Simulation summary

Within r²SCAN, WNi3Pt in #8 is found to have a V/N of 12 Å^3/atom.
Mg2SbN in #166 was studied in PET-OMat-S (machine-learned potential), where its V/N equals 17 Å^3/atom.
Within r²SCAN+rVV10, Ba5P4 in Cmce is found to have a V/N of 32 Å^3/atom. In experiments on Ba5P4 (Pnma), the volume is 32.10 Å³/atom (diffraction).
Zr4Ti4Si3Ge in #107 was studied in r²SCAN, where its V/N equals 18 Å^3/atom.
Within HSE06, Y6InAgZn4 in #139 is found to have a V/N of 24 Å^3/atom.
SrZn4 in #139 was studied in HSE12, where its V/N equals 20 Å^3/atom.
Within MS1, NaBa2SbO in #123 is found to have a V/N of 29 Å^3/atom.
Pt3GeSe4Te4 in #8 was studied in rVV10, where its V/N equals 25 Å^3/atom.
Within PET-MAD-S 1.6 (machine-learned potential), CdSn2Se2Te in #156 (-3% (0001) biaxial strain) is found to have a V/N of 27 Å^3/atom.
chalcostibite copper antimony disulfide in #62 (+3.6% uniaxial deformation along [100]) was studied in GGA-PBEsol, where its V/N equals 20 Å^3/atom. Experimentally, unstrained CuSbS2 (Pnma) has a volume of 20.70 Å³/atom (diffraction).
Within BLYP, iron diantimonide in #140 is found to have a V/N of 22 Å^3/atom. Experiment gives FeSb2 (Pnnm) a volume of 20.32 Å³/atom (diffraction).
magnesium orthotitanate in #164 was studied in SevenNet-l3i5 (machine-learned potential), where its V/N equals 12 Å^3/atom.